compound & space group & system & measured & method & remark & result \\
\hline
ordered Mg0.5Hg0.5Se(1 1 0) slab & I-42d & 10.6 Å film & - & HSE12 & - & ionization potential 6.5 eV \\
Co2AlSi & P4/mmm & - & - & GGA-PBEsol & - & volume 11 Å³ per atom \\
Sb2SSe2 & R3m & - & Sb2SSe2 (alloy, Pnma): band gap = 1.25 eV (nanostructure, optical absorption) & PBEsol+D3(BJ) & - & calculated widest gap near the Fermi level 0.393 eV; calculated gap between filled and empty levels 0.393 eV \\
VGe3O8 & Immm & - & - & GGA-PBEsol & doubtful & hole mass (harmonic mean over directions) 2.115 m_e \\
Fe2AlSi & Pm-3m & neutral Fe vacancy, 32-atom cell, from the pure elements & - & vdW-DF2 & doubtful: it includes the strain energy of another functional's geometry & formation energy 1.1 eV \\
CsLiSnCl6 & P312 & - & - & GGA-PBEsol & - & formation energy -1.5 eV per atom \\
Ir2Si & Pnma & Au_Si center, 1 in 8 & - & HISS & - & density of states within about 0.4 eV of the Fermi level 0.271 states/eV per atom \\
Na2ScSbS4 & P2/m & - & - & TM & - & formation energy -1.3 eV per atom \\
ilmenite-type ZnGeO3 & R-3 & Ni_Ge center, 1 in 8 & - & GGA-PBEsol & - & substitution energy 3.1 eV \\
Ga3Al5As7Sb & Cm & Sn_Ga center (site 2 of 3), 1 in 6 & - & r2SCAN+D3(BJ) & doubtful & substitution energy 1.7 eV \\
NaLiZnO2 & C2/m & - & - & GGA-PBEsol & - & elastic Debye temperature 413.2 K \\
AlB2-type YB2 & P6/mmm & - & - & DFT-LDA & - & density of states within about 0.4 eV of the Fermi level 0.345 states/eV per atom \\
Y2IrRh & P4/mmm & Fe substituting for Rh, 1 in 8 & - & r2SCAN+rVV10 & - & density of states within about 0.4 eV of the Fermi level 0.438 states/eV per atom; spin polarisation near the Fermi level -4.92 %; net spin moment of the cell 3.199 μB; largest spin moment on one atom 3.108 μB \\
Nb3Rh & Fm-3m & - & - & BEEF-vdW & - & density of states within about 0.2 eV of the Fermi level 0.682 states/eV per atom; mean Fermi velocity 3.671 10⁵ m/s \\
GaO(0 1 0) slab & Immm & 9.9 Å film & - & MACE-MPA-0 (machine-learned potential) & - & surface energy 0.5 J/m² \\
SrBe2PAs(1 0 0) slab & I4mm & 7.4 Å film & - & HSE03 & doubtful: it includes the strain energy of another functional's geometry & surface energy 0.7 J/m² \\
ScCuPb & P-62m & - & - & N12 & - & density of states within about 0.4 eV of the Fermi level 0.322 states/eV per atom \\
HfSn2S3Se3 & - & Sn_Se⁰ center (next to 2 Hf and 1 Sn) in a sheet, 27-atom cell & - & TM & doubtful & ionization potential 5.3 eV \\
K2S2O5 & P21/m & H_O center (site 1 of 3), 1 in 20 & - & vdW-DF-C09 & doubtful: it includes the strain energy of another functional's geometry & substitution energy 3.5 eV \\
Y5ZrSb6(0 1 0) slab & C2/m & 6.4 Å film & - & GGA-PBEsol & - & surface energy 1.2 J/m² \\
ScRhAs & P31m & - & - & r²SCAN & - & density of states within about 0.4 eV of the Fermi level 0.616 states/eV per atom \\
Sc6TaO12 & R-3 & - & - & GGA-PBEsol & - & lowest optical phonon at the zone centre (negative if imaginary) 119.5 cm⁻¹ \\
ScGaAlInN4 & Pm & Cd substituting for Sc, 1 in 4 & - & MS-PBEl & - & net spin moment of the cell 0.999 μB; largest spin moment on one atom 0.372 μB \\
Rb2ScAgF6 & I4/mmm & O substituting for F, 1 in 18 & - & HSE & doubtful: it includes the strain energy of another functional's geometry & substitution energy 3.8 eV \\
Ta5Pd & P4/mmm & - & - & EAM (force field) & - & bulk modulus 189 GPa \\
ZrTiMnRu & F-43m & - & - & GGA-PBEsol & - & net magnetic moment 0.1 μB per atom \\
CaMg3O4 & Pmmm & O_i⁰ center, 32-atom cell & - & DSH & - & calculated widest gap near the Fermi level 7.832 eV; calculated gap between filled and empty levels 7.832 eV \\
Y4ZrSi3 & P-31m & Nb_Zr center, 1 in 4 & - & DFT-LDA & - & density of states within about 0.4 eV of the Fermi level 0.793 states/eV per atom \\
Zr2Nb2CN & P4mm & substitutional vanadium impurity at the Nb site (next to 4 C and 1 N), 1 in 8 & - & HISS & - & density of states within about 0.4 eV of the Fermi level 0.362 states/eV per atom \\
Fe2Pt2PdNi & Cm & (010) surface, 3.8 Å film & - & r²SCAN & - & work function 4.8 eV \\
NiAs-type TiSe & P63/mmc & Nb substituting for Ti, 1 in 18 & - & HISS & doubtful: the k-mesh, or the interpolation on it, may be too coarse & density of states within about 0.4 eV of the Fermi level 0.401 states/eV per atom \\
Ba5TaNb3O15 & P3m1 & - & - & r²SCAN & doubtful & hole mass (harmonic mean over directions) 1.613 m_e \\